With r2SCAN, we obtain for LBO (lithium triborate) in Pna21 an average volume per atom of 8.9 A^3/atom. As measured, it has a volume of 8.98 Å³/atom (173 K, diffraction).
With r²SCAN+rVV10, we obtain for Ru3P4 in Pmn21 an average volume per atom of 14.5 A^3/atom.
With r2SCAN, we obtain for Sc2Ti7Mo3N15 in Cmc21 (nonmagnetic calculation) an average volume per atom of 10.5 A^3/atom.
Calculations on ordered Sn0.5Ge0.5 in C2/m with r2SCAN yield an average volume per atom of 28.7 A^3/atom.